Within rVV10, 2H-MoTe2 (P6_3/mmc, No. 194) (-1% uniaxial strain parallel to [0001]) is found to have an atomic volume of 26 Å^3/atom. In the lab, unstrained MoTe2 (P63/mmc) shows a volume of 24.96 Å³/atom (diffraction).
KMgBiBr6 (P312, No. 149) was studied in AM05, where its atomic volume equals 35 Å^3/atom.
Within PET-OMat-S (machine-learned potential), SnGe2Si7 (R3m, No. 160) is found to have an atomic volume of 22 Å^3/atom.
Within SevenNet-0 (machine-learned potential), ScIn3O6 (R3) is found to have an atomic volume of 13 Å^3/atom.